With revPBE0, we obtain for GaS [R-3m, no. 166] (-1% [11-20] uniaxial strain) a calculated band gap of 3.15 eV. Experimentally, GaS (3-layer polytype, R-3m) has a band gap of 2.55 eV (film, room-temperature photoluminescence).

With HSE, we obtain for FrOsF6 [R-3m, no. 166] (under biaxial strain of -1% in the (10-10) plane) a largest spin moment on one atom of 1.726 μB, an energy relative to the unstrained cell of 0.255 meV/atom and a mean in-plane stress, positive in tension of -0.250 GPa.

Calculations on Sr2AuAs [Fm-3m, no. 225] with AK13 yield a calculated band gap of 1.20 eV.

With r²SCAN, we obtain for Mg3SnSe4 [I-42m, no. 121] a calculated band gap of 1.32 eV.

Calculations on AcKSe2 [R-3m, no. 166] (under biaxial strain of -3% in the (0001) plane) with GGA-PBEsol yield a lowest optical phonon at the zone centre (negative if imaginary) of 87.87 cm⁻¹, a mean electronic relative permittivity of 5.197, a long-wavelength refractive index (mean over directions) of 2.280 and a birefringence (extraordinary less ordinary index) of -0.280.

Calculations on ZrSn2S5Se [P3m1] (+1.6% biaxial strain in the (0001) plane) with r2SCAN+D3(BJ) yield a volume of 23.9 Å³ per atom.

With HSE, we obtain for InGa3AlAs2Sb3 [Cm, no. 8] (at p = 6 GPa) a calculated band gap of 1.15 eV.

Calculations on Ca2LaNbO6 [R3, no. 146] (under biaxial strain of -2% in the (0001) plane) with HSE yield a calculated band gap of 5.30 eV.

With r²SCAN, we obtain for NaAgAl2S2Te2 [C2, no. 5] a lattice constant a of 8.696 Å, a lattice constant b of 10.58 Å, a lattice constant c of 6.067 Å, a density of 3.983 g/cm³, a mean distance to the nearest neighbour of 2.467 Å and a β of the conventional cell of 131.1 °.

Calculations on Na3LiSr2O4 [Cm, no. 8] (under biaxial strain of -2% in the (100) plane) with r²SCAN yield an energy relative to the unstrained cell of 5.044 meV/atom and a mean in-plane stress, positive in tension of -2.855 GPa.

With rVV10, we obtain for CdGe3I8 [R-3m, no. 166] an energy of formation of -0.77 eV per atom.

Calculations on NbPS [Immm] with GGA-PBEsol yield a density of states within about 0.2 eV of the Fermi level of 0.613 states/eV per atom.

With GGA-PBEsol, we obtain for Hf2AlSi2 [Immm, no. 71] an elastic Debye temperature of 405.7 K.

With GGA-PBEsol, we obtain for NbMoRhAl [P4mm] (remark: without LO-TO splitting) a top optical phonon of 332 cm⁻¹.

Calculations on zinc-blende SiGe [F-43m] with GGA-PBEsol yield a bulk modulus of 81 GPa.

Calculations on chalcopyrite MgSiP2 [I-42d, no. 122] with WC yield a calculated smallest direct gap of 1.181 eV. Experiment gives it a band gap of 2.2 eV.

With PET-OMat-S (machine-learned potential), we obtain for V4Cr [I4/m, no. 87] an elastic constant C44 of 8.41 GPa, a Poisson's ratio (Hill average) of 0.439, a longitudinal speed of sound in a polycrystal of 5.716 km/s, a transverse speed of sound in a polycrystal of 1.891 km/s and an elastic Debye temperature of 272.3 K.

With r²SCAN, we obtain for TaZr2TiN4 [Cmmm, no. 65] a density of 8.732 g/cm³, a mean distance to the nearest neighbour of 2.225 Å and a mean distance from the Ta site to its 6 nearest neighbours of 2.240 Å.

Calculations on WPd2 [Immm] with optB88-vdW yield a volume of 15.1 Å³ per atom.

Calculations on ScPt2Ni [P4/mmm, no. 123] with LDA yield an energy of formation of -0.92 eV per atom.

Calculations on Y3Au2In [P4/mmm, no. 123] with r2SCAN+SOC yield a volume of 24.2 Å³ per atom.

With SOGGA, we obtain for NbTiSi [Fmmm, no. 69] a density of states within about 0.2 eV of the Fermi level of 0.679 states/eV per atom.

With HSE, we obtain for FrRb2Ag3As2 [R-3m, no. 166] a volume of 32.2 Å³ per atom.

With PET-MAD-S 1.6 (machine-learned potential), we obtain for MgRhSi [P-62m, no. 189] an energy of formation of -0.60 eV per atom.

Calculations on Sr3Bi2 [R-3, no. 148] with PET-OMat-S (machine-learned potential) yield a lowest optical phonon at the zone centre (negative if imaginary) of 45.79 cm⁻¹.

With GFN1-xTB (tight binding), we obtain for BeTe [F-43m] (+0.75% shear strain between [110] and [001]) a lowest optical phonon at the zone centre (negative if imaginary) of 627.9 cm⁻¹.

Calculations on Pt2NiGa [P4/mmm, no. 123] ([001]–[100] shear strain: +2.25%) with PBEsol+DMFT yield a largest lasting moment of a d shell in the paramagnet of 0.346 μB, a largest instantaneous moment of a d shell of 1.042 μB and a mass enhancement of the quasiparticles of 1.760.

Calculations on InGa4As4Bi [Imm2, no. 44] with PET-MAD-S 1.6 (machine-learned potential) (remark: without LO-TO splitting) yield a top optical phonon of 260 cm⁻¹.

With PET-OMat-S (machine-learned potential), we obtain for Sc2NbZn [P4/mmm, no. 123] (under biaxial strain of -2.4% in the (100) plane) (remark: without LO-TO splitting) a top optical phonon of 236 cm⁻¹.

Calculations on TiZrPtS6 [P3m1, no. 156] with r2SCAN+D3(BJ) yield an elastic constant C13 of 13.65 GPa, an elastic constant C33 of 38.21 GPa, an elastic constant C44 of 14.74 GPa and a Poisson's ratio (Hill average) of 0.218.

With GGA-PBEsol, we obtain for NbFePtPd [I-4m2] an elastic constant C12 of 203.8 GPa, an elastic constant C13 of 185.4 GPa, an elastic constant C33 of 303.4 GPa, an elastic constant C44 of 131.0 GPa, a largest spin moment on one atom of 2.124 μB and a Poisson's ratio (Hill average) of 0.319.

Calculations on PVO4 [I41/amd] with PBEsol+SOC yield a largest spin moment on one atom of 1.896 μB and a largest orbital moment on one atom, in size of 0.063 μB. As measured, PVO4 (Cmcm) has an ordered moment of 0.8 μB (for V, 2 K, neutron powder diffraction).